Calculations on ordered LaFeSi₀.₅Ge₁.₅ (space group P1) with r2SCAN+rVV10 yield a theoretical electronic band gap of 0.00 eV. With LDA, we obtain for WMoIrCu (space group Pmm2) (+2% uniaxial strain along [010]) a theoretical electronic band gap of 0.00 eV. Calculations on Zn2PbS3 (space group P-3m1) with HSE06 yield a theoretical electronic band gap of 0.66 eV. With rMS-RPBEl, we obtain for Mg₂Sc₃MnS₈ (space group R3̄m) a theoretical electronic band gap of 0.00 eV. Calculations on Fe3Au2 (space group P4/mmm) with SCAN+rVV10 yield a theoretical electronic band gap of 0.00 eV. With r2SCAN, we obtain for CaScIn₆ (space group P4/mmm) a theoretical electronic band gap of 0.00 eV. Calculations on In₂Sb₂Al₃As₇ (space group R3m) (on the lattice of In2Ga2Al3As7) with HSE06 yield a theoretical electronic band gap of 0.00 eV. With DSH, we obtain for C₅H₈N₄O₄ (space group Cc) (at 2 GPa) a theoretical electronic band gap of 7.09 eV. Calculations on ordered CuIn₀.₂₅Ga₀.₂₅Al₀.₅S₂ (space group Amm2) (-2% uniaxial strain along [100]) with PBE0-1/3 yield a theoretical electronic band gap of 3.39 eV. With HSE06, we obtain for CdHg₃Zn₃Te₇ (space group R3m) (+2.4% biaxial strain in the (0001) plane) a theoretical electronic band gap of 0.73 eV. Calculations on Sc6S2OSe6 (space group Imm2) (-2.4% biaxial strain in the (001) plane) with HSE06 yield a theoretical electronic band gap of 3.30 eV. Calculations on ordered ZrSi₀.₅Ge₀.₅ (space group Fm3̄m) (at 12 GPa) with PBEsol yield a theoretical electronic band gap of 0.00 eV. With LDA, we obtain for C₁₇H₂₂B₁₀ (space group P1̄) (at 0.5 GPa) a theoretical electronic band gap of 1.82 eV. Calculations on Sc₆WO₁₂ (space group R3̄) (+2% uniaxial strain along [1-100], other dimensions held) with HSE06 yield a theoretical electronic band gap of 4.71 eV. Calculations on Cu₂MnSbS₄ (space group Fmm2) (spins parallel) with BEEF-vdW yield a theoretical electronic band gap of 0.00 eV. With LDA, we obtain for MgAgAs-type TiPtGe (+1.5% uniaxial strain along [110], other dimensions held) a theoretical electronic band gap of 0.81 eV. Calculations on Ir8Ni (space group I4/mmm) (+1.5% uniaxial strain along [100], other dimensions held) with HSEsol+SOC yield a theoretical electronic band gap of 0.00 eV. Calculations on Cd3Pb3S2Se4 (space group P3m1) with M11 yield a theoretical electronic band gap of 5.86 eV. Calculations on Ba3SrTaNbO9 (space group P3m1) (+3% biaxial strain in the (0001) plane) with GW (G0W0@HSE06) yield a theoretical electronic band gap of 5.01 eV. Calculations on Ta₂Co₅NiAl₄ (space group I4/mmm) with HSE06 yield a theoretical electronic band gap of 0.00 eV. Calculations on FeTi₂BiO₆ (space group I4mm) (on the lattice of ScTi2BiO6) with WC yield a theoretical electronic band gap of 0.00 eV. Calculations on BeMg₆Te₇ (space group R3) with HSEsol yield a theoretical electronic band gap of 3.25 eV. Calculations on In₂Al₅Sb₆As (space group R3m) (-4.5% biaxial strain in the (0001) plane) with PBEsol0 yield a theoretical electronic band gap of 1.32 eV. Calculations on In3PAs2 (space group P4/mmm) with PBEsol yield a theoretical electronic band gap of 0.00 eV. In experiments on In3PAs2 (alloy, F-43m), the band gap is 0.7 eV (0 K, transmission edge and photoluminescence). With LDA, we obtain for Ru₃Mo₄ (space group I4/mmm) a theoretical electronic band gap of 0.00 eV. With r2SCAN, we obtain for CaTaNbRu₃ (space group I4/mmm) a theoretical electronic band gap of 0.00 eV. Calculations on MAX-phase Ti₂AlN with HSE06 yield a theoretical electronic band gap of 0.00 eV. In the lab, Ti2AlN (P63/mmc) shows a band gap of 0 eV (MAX phase, a metal, no gap). With HSE06, we obtain for Sn₄AtI₇ (space group Cm) a theoretical electronic band gap of 2.23 eV. With GW (G0W0@PBEsol), we obtain for PtGa (space group Pm3̄m) a theoretical electronic band gap of 0.00 eV. When PtGa (B20, P213) is measured, the band gap is 0 eV (a metal, no gap). Calculations on Sn₂CdBr₆ (space group P3̄1m) (on the lattice of Pb2CdBr6) with HSE06 yield a theoretical electronic band gap of 2.98 eV. With HSE06+D3, we obtain for C₂Cl₁₆Si₆ (space group P1̄) (at 1.5 GPa) a theoretical electronic band gap of 5.87 eV. With PBEsol, we obtain for NbMo₃CN₃ (space group P3m1) a theoretical electronic band gap of 0.00 eV.